Simulation summary

At the DFT-r2SCAN level, a neutral Zr vacancy (V_Zr) (next to 6 Se) in trigonal Zr3S2Se4 [P-3m1, trigonal] (supercell of 36 atoms) (remark: doubtful: the moment doesn't fit the electron count, so bands are partly filled on this k-mesh) shows a M_tot per cell of 3.551 μB and a max. atomic spin moment m_s of 0.379 μB.
According to DFT-PBEsol, K2WBr3Cl3 [Fmm2] (remark: doubtful: it includes the strain energy of another functional's geometry) has a ΔE_f of -1.25 eV per atom.
At the r²SCAN+rVV10 level, the (110) surface of AuAgZn2 [Fm-3m] (6.6 Å film) shows a mean density of states in a window of roughly ±0.2 eV centred on E_F of 0.342 states/eV per atom.
According to DFT-PBEsol, Heusler LaCu2In (110) (9.6 Å thick film) has a work function of 3.06 eV.
According to RPBE, AlB2-type ZrB2 (remark: doubtful: it includes the strain energy of another functional's geometry) has a ΔE_f of -1.02 eV per atom. Experimentally, it has a formation enthalpy of -324 kJ/mol (298 K).
According to PW91, an isolated sheet of CrBr2Cl has a max. atomic spin moment m_s of 3.098 μB.
According to PW91, the neutral Li interstitial (Li_i) in orthorhombic ordered Zr0.75Hf0.25O2 [Amm2, orthorhombic] (supercell of 24 atoms) has a M_tot per cell of 0.961 μB and a max. atomic spin moment m_s of 0.122 μB.
According to DFT-r2SCAN, Sb replacing S (Sb_S) in a sheet of ZrSSe (on 1 of 12 sublattice sites) has a theoretical largest energy gap near the Fermi level of 0.698 eV and a theoretical ε(lowest unoccupied) − ε(highest occupied) of 0.000 eV.
According to DFT (LDA), the (110) surface plane of stishovite (SiO2) [P4_2/mnm, tetragonal] (14.8 Å thick film) has an ionization potential (IP) of 8.20 eV. Measurements on SiO2 (amorphous) find an ionisation energy of 9.4 eV.
According to DFT-PBEsol, monoclinic ordered Hf0.2Zr0.4Ti0.4N [C2/m, monoclinic] has a mean density of states in a window of roughly ±0.4 eV centred on E_F of 0.374 states/eV per atom.
At the DFT-PBE level, orthorhombic TiPtSi2 (100) [Pmn2_1, orthorhombic] (4.0 Å thick film) shows a mean density of states in a window of roughly ±0.2 eV centred on E_F of 0.633 states/eV per atom.
At the DFT-PBEsol level, orthorhombic ordered Sc0.6In0.4N [Immm, orthorhombic] (remark: without LO-TO splitting) shows a highest optical phonon frequency at Γ of 602 cm^-1.
According to GFN1-xTB (tight binding), monoclinic GeSi8C3 [Cm, monoclinic] has a mean density of states in a window of roughly ±0.4 eV centred on E_F of 0.160 states/eV per atom.
At the DFT-PBEsol level, orthorhombic ordered AgCl0.6Br0.4 (100) [Immm, orthorhombic] (7.8 Å thick film) shows a surface energy σ of 0.35 J/m^2.
At the PET-OMat-S (machine-learned potential) level, Au (111) (14.1 Å thick film) shows a surface energy σ of 0.62 J/m^2. As measured, Au (Fm-3m) has a mean surface energy of 1.39 J/m² (at melting point).
According to DFT-PBE, monoclinic Ti7C2N5 (001) [C2/m, monoclinic] (13.2 Å thick film) has a work function of 2.97 eV.
At the DFT-PBE level, monoclinic TiMoGeSi3 [C2, monoclinic] shows a mean density of states in a window of roughly ±0.2 eV centred on E_F of 0.410 states/eV per atom.
According to MS2, Janus PtSSe (remark: doubtful: it includes the strain energy of another functional's geometry) has a ΔE_f of -0.31 eV per atom.
According to AM05, a neutral Si vacancy (V_Si) in EuGe2-type CaSi2 (27-site supercell, μ_Ca at the Ca-rich limit) (remark: doubtful: it includes the strain energy of another functional's geometry) has a formation energy of 0.45 eV.
At the DFT-PBEsol level, alpha-Ga2O3 shows a max. Γ phonon freq. (computed cell) of 671.4 cm^-1.
At the DFT-PBEsol level, HfTiGeSi3 [C2] shows a mean density of states in a window of roughly ±0.2 eV centred on E_F of 0.334 states/eV per atom.
At the SCAN level, a neutral Ga vacancy (V_Ga) in rhombohedral ordered In0.5Ga0.5AlO3 [R3, rhombohedral] (40-atom host supercell, chemical potentials taken from the elemental phases) (remark: doubtful: it includes the strain energy of another functional's geometry) shows a formation energy of 8.80 eV.
At the DFT-PBE level, a (001) film of MnSe2 (about 9 Å thick, with Te for the outermost Se) shows a net magnetic moment μ of 1.01 Bohr magnetons per atom.
At the DFT (LDA) level, HfZrTi2O8 [C222] shows a mass density of 5.505 g/cm^3, an avg. NN distance r_NN of 1.964 angstrom, a lattice constant a of 5.453 angstrom, a b-axis lattice constant of 10.01 angstrom, a lattice parameter c of 5.453 angstrom and an average bond length from Zr to its 6 closest atoms of 2.059 angstrom.
At the DFT-r2SCAN level, tetragonal CSiO4 [I4_1md, tetragonal] shows a lattice constant a of 5.486 angstrom and a lattice parameter c of 7.542 angstrom.
According to WC, Mo has a mean density of states in a window of roughly ±0.4 eV centred on E_F of 0.653 states/eV per atom, a direction-averaged Drude plasma frequency of 8.530 eV and a direction-averaged ρλ of 6.105 10⁻¹⁶ Ω m². As measured, it has a plasma energy of 5.78 eV (from infrared Drude fit, optical). As measured, Mo (Im-3m) has a product of resistivity and mean free path of 7.7 10⁻¹⁶ Ω m² (film, 295 K, by Fuchs' model, Fuchs-Sondheimer fit of resistivity against thickness).
At the DFT-PBEsol level, Zn replacing Al (Zn_Al) (next to 8 Al, 2 Nb and 2 Ta) in monoclinic ordered Ta0.5Nb0.5Al3 [C2/m, monoclinic] (on 1 of 18 sublattice sites) shows a mean density of states in a window of roughly ±0.4 eV centred on E_F of 0.203 states/eV per atom.
At the MACE-MPA-0 (machine-learned potential) level, rhombohedral CsKH6SnO6 [R3, rhombohedral] shows a Voigt–Reuss–Hill shear modulus of 6.86 GPa, a Hill-averaged Young's modulus of 18.85 GPa, a max. Γ phonon freq. (computed cell) of 3458 cm^-1, a polycrystalline Poisson's ratio ν (Hill average) of 0.373, a longitudinal acoustic velocity (polycrystalline average) of 3.132 km/s and a S-wave velocity of the polycrystalline material of 1.408 km/s.
At the DFT-PBEsol level, orthorhombic HfTiN (100) [Cmmm, orthorhombic] (10.4 Å thick film) shows a mean density of states in a window of roughly ±0.2 eV centred on E_F of 0.667 states/eV per atom.
At the DFT-r2SCAN level, LaIrSi3 [I4mm] shows a lattice constant a of 4.287 angstrom and a lattice parameter c of 9.868 angstrom. When it is measured, a = 4.278, c = 9.831 Å (BaNiSn3 type, powder x-ray diffraction).
At the MACE-MPA-0 (machine-learned potential) level, rhombohedral FeCo2Ni4 [R-3m, rhombohedral] shows a ΔE_f of 0.02 eV per atom.
According to DFT-PBEsol, orthorhombic ordered Sn0.5Ge0.5O2 (010) [Cmmm, orthorhombic] (9.8 Å thick film) has an electron affinity of 6.25 eV.